Calculated properties

Crystal  Symmetry  Case  Method  Result  experiment
TaMoSi2C4  P3m1  P3m1 order with 20% unlike pairs  DFT (r2SCAN)  cell length a 3.149 angstrom; c-axis lattice parameter 11.04 angstrom; calculated density 6.679 g/cm^3; mean nearest-neighbour distance 1.952 angstrom  -
cubic perovskite NiSmO3  -  initial space group: Pm-3m  MACE-MPA-0 (machine-learned potential)  atomic volume 11.1 Å³/atom  NiSmO3 (Pnma): volume = 10.96 Å³/atom (diffraction)